Calculated properties

| Crystal | Symmetry | System | Method | Remark | Result | experiment |
|---|---|---|---|---|---|---|
| trigonal MgBe2Zn3Te6 | P3m1 | - | r2SCAN+D3(BJ) | doubtful: it includes the strain energy of another functional's geometry | E_f -0.54 eV per atom | - |
| cubic Ar | Im-3m | at a pressure of 2 GPa | r2SCAN+D3(BJ) | - | cell volume per atom 29.2 Å^3/atom | - |
| BiAlO3 | R3m | - | rSCAN | - | electron effective mass 0.31 m₀ | - |
| hexagonal VTe2 | P63mc | - | rev-vdW-DF2 | - | cell volume per atom 25.2 Å^3/atom | VTe2 (C2/m): volume = 24.47 Å³/atom (diffraction) |
| tetragonal TiAuAg | I4mm | - | PBEsol | - | cell volume per atom 16.4 Å^3/atom | - |
| rhombohedral Y4HfZr3O14 | R-3m | +3% biaxial strain in (0001), no Poisson relaxation | r2SCAN | - | avg. NN distance r_NN 2.156 angstrom; smallest first-neighbour distance of oxygen 2.082 angstrom; maximum first-shell bond length around oxygen 2.323 angstrom | - |
| Tm3PbGe | Pm-3m | - | PBEsol | - | E_f -0.36 eV per atom | - |
| NpPt | Cmcm | +3% biaxial strain in the (001) plane, other dimensions held | LDA | - | mean density of states in a window of roughly ±0.2 eV centred on E_F 4.343 states/eV per atom; mean Fermi velocity ⟨v_F⟩ 0.901 10⁵ m/s; degree of spin polarisation around E_F 85.48 %; maximum site-projected spin moment 3.458 Bohr magnetons | - |
| monoclinic LaY2Ni4Zn2 | C2/m | - | r2SCAN | - | cell volume per atom 18.1 Å^3/atom | - |
| rhombohedral ordered InP0.25Sb0.75 | R3m | - | PBEsol | - | cell volume per atom 32.2 Å^3/atom | - |
| VPt2S3Se3 | Cm | on the lattice of SnPt2S3Se3 | rev-vdW-DF2 | - | magnetic moment 0.13 μB/atom | - |
| tetragonal MnPd3Zn4 | P4/mmm | under biaxial strain of -1% in the (001) plane | PBEsol | - | mean density of states in a window of roughly ±0.2 eV centred on E_F 0.428 states/eV per atom; degree of spin polarisation around E_F -10.94 %; maximum site-projected spin moment 2.840 Bohr magnetons; strain-induced change in total energy 0.650 meV atom⁻¹; average in-plane stress (tensile positive) -0.397 GPa | - |
| tetragonal Mn5Fe2Ni7 | P4/mmm | under biaxial strain of +2.4% in the (001) plane | PBEsol | - | mean density of states in a window of roughly ±0.4 eV centred on E_F 0.910 states/eV per atom; degree of spin polarisation around E_F -34.66 %; maximum site-projected spin moment 3.482 Bohr magnetons; average in-plane stress (tensile positive) 5.816 GPa | - |
| cubic ordered SrTe0.75S0.25 | Pm-3m | - | PBE0 | - | calculated energy gap 3.45 eV | - |
| orthorhombic Ta3Nb2Fe | Cmmm | spin polarisation off | HISS | - | mean density of states in a window of roughly ±0.4 eV centred on E_F 0.688 states/eV per atom | - |
| orthorhombic Co3Zn | Imm2 | constrained to the Rh3Zn lattice | PBEsol | - | magnetic moment 1.23 μB/atom | - |